Simulation summary

| formula | space group | case | functional | remark | E_vac − EF [eV] | observed |
|---|---|---|---|---|---|---|
| HfTiC₂(010) surface | Pmmn | 6.8 Å film | GGA-PBE | - | 4.15 | - |
| LaNiBN(001) surface | P4/nmm | 22.4 Å film | r2SCAN meta-GGA | - | 2.08 | - |
| Ag₃In(101̄0) surface | P3̄m1 | 10.4 Å film | r2SCAN meta-GGA | - | 4.13 | - |
| rutile VO₂(001) surface | P4₂/mnm | 5.7 Å film | GGA-PBE | - | 4.86 | VO2 (P21/c): work function = 4.81 eV |
| PtPdGeSi | Pmn21 | (100) surface, 7.2 Å film | GGA-PBE | - | 4.64 | - |
| Sr₂N(112̄0) surface | R3̄m | 3.8 Å film | r2SCAN meta-GGA | - | 1.80 | - |
| HfZrC₂(110) surface | P4/mmm | 9.4 Å film | r2SCAN+SOC | - | 3.97 | - |
| IrPtSi₂(010) surface | Pmc2₁ | 18.1 Å film | GGA-PBEsol | - | 4.77 | - |
| TiSnS₂Se₂ | Pm | atomically thin sheet, 1 layer | PBE+rVV10L | doubtful | 5.69 | - |
| B2 TiRu(110) surface | Pm3̄m | 6.5 Å film | r2SCAN meta-GGA | - | 4.63 | - |
| γ-TiAl(101) surface | - | 4.6 Å film | GGA-PBEsol | - | 4.41 | - |
| 3R graphite (C) | - | atomically thin sheet, 1 layer | DFT-LDA | - | 4.49 | C (graphene, P63/mmc): work function = 4.39 eV (monolayer, threshold X-PEEM) |